{"compound": "TaSeS", "space_group": "P63mc", "method": "r²SCAN", "share of sunlight that a flat surface absorbs [%]": 69, "plasmonic quality −ε1/ε2 at 633 nm": 0.00, "reflectance at 633 nm [%]": 24, "transmittance of daylight through a film 10 nm thick [%]": 71}
{"compound": "RbSSbSe", "space_group": "Cc, No. 9", "method": "r²SCAN+rVV10", "density [g/cm³]": 3.94, "cohesive energy [eV/atom]": 3.18}
{"compound": "H3IrLi4", "space_group": "R-3m, No. 166", "method": "r²SCAN", "net moment [μB/atom]": 0.02}
{"compound": "paratellurite (tellurium dioxide)", "lab value": "density = 5.9 g/cm³ (paratellurite, single crystal, 293 K), cohesive energy = 241.8 kcal/mol", "method": "r²SCAN", "density [g/cm³]": 5.86, "energy above competing phases [meV/atom]": -63, "cohesive energy [eV/atom]": 3.71}
{"compound": "orthorhombic CaTiO3", "space_group": "Pnma", "lab value": "size of the birefringence = 0.017 (perovskite, at 589 nm), refractive index = 2.38 (perovskite, orthorhombic, at 589 nm)", "method": "r²SCAN with independent particles and HSE06's gap, at long wavelengths", "long-wave birefringence by independent particles": 0.004, "long-wave refractive index by independent particles": 2.23}
{"compound": "CaP2Zn2", "space_group": "P-3m1, No. 164", "method": "r²SCAN, of the electrons alone, at long wavelengths", "refractive index": 3.110, "birefringence": 0.066}
{"compound": "CdInPt", "space_group": "P4/nmm, No. 129", "method": "r²SCAN", "density [g/cm³]": 10.70, "cohesive energy [eV/atom]": 3.51, "states at Fermi level [per eV per atom]": 0.409}
{"compound": "cesium hexafluorozirconate", "space_group": "P-3m1, No. 164", "method": "r²SCAN", "electronic permittivity": 2.25, "lowest optical vibration at Γ [cm⁻¹]": 57, "highest vibration at Γ, with the longitudinal shift [cm⁻¹]": 568}
{"compound": "LuMgPb", "space_group": "I4/mmm, No. 139", "method": "r²SCAN+rVV10", "highest plasma frequency of any direction [eV]": 3.49, "difference between the highest and the lowest plasma frequency [eV]": 1.20}
{"compound": "Ru2Si2Y", "space_group": "I4/mmm, No. 139", "method": "PBE", "energy of formation [eV/atom]": -0.90}
{"compound": "NaMg2As2H", "space_group": "P3m1", "method": "PBE", "energy of formation [eV/atom]": -0.44}
{"compound": "thulium oxyselenide", "space_group": "P-3m1, No. 164", "method": "r²SCAN", "remark": "4f moments left out", "net moment [μB/atom]": 0.00}
{"compound": "caesium tetrafluoroborate", "space_group": "F-43m, No. 216", "method": "LDA", "remark": "without LO-TO splitting", "top optical phonon [cm-1]": 1066}
{"compound": "thorium titanate", "space_group": "C2/m, No. 12", "method": "r²SCAN", "electronic permittivity": 5.06}
{"compound": "F4Li2Mg", "space_group": "Fd-3m, No. 227", "method": "r²SCAN", "electronic permittivity": 1.95, "lowest optical vibration [cm⁻¹]": 156, "highest vibration at Γ, with the longitudinal shift [cm⁻¹]": 657, "polar coupling factor 1/ε∞ − 1/ε0": 0.376}
{"compound": "Sb3AsO2S4", "space_group": "P21", "method": "r²SCAN+D4", "calculated band gap [eV]": 1.43}
{"compound": "Ba2Cd", "space_group": "I4/mmm, No. 139", "lab value": "volume = 46.23 Å³/atom (diffraction)", "method": "r²SCAN+rVV10", "volume [Å³/atom]": 45.9}
{"compound": "bismuth oxyiodate", "space_group": "Pca21, No. 29", "method": "r²SCAN+D4", "density [g/cm³]": 7.47, "energy above competing phases [meV/atom]": -41}
{"compound": "O2RbY", "space_group": "P63/mmc, No. 194", "method": "r²SCAN", "volume [Å³/atom]": 17.1}
{"compound": "Ba2Sb", "space_group": "I4/mmm, No. 139", "method": "r²SCAN", "net moment [μB/atom]": 0.00}
{"compound": "OsTaV2", "space_group": "F-43m, No. 216", "method": "isotropic Eliashberg theory in PBEsol", "superconducting temperature by isotropic Eliashberg theory [K]": 0.0}
{"compound": "Bi2CaMg2", "space_group": "P-3m1, No. 164", "method": "r²SCAN+rVV10", "mean electron mass [m_e]": 0.31}
{"compound": "Ge3La4", "space_group": "I-43d, No. 220", "method": "r²SCAN", "energy of formation [eV/atom]": -0.97}
{"compound": "AsGeH", "space_group": "P3m1, No. 156", "method": "PBEsol", "net moment [μB/atom]": 0.00}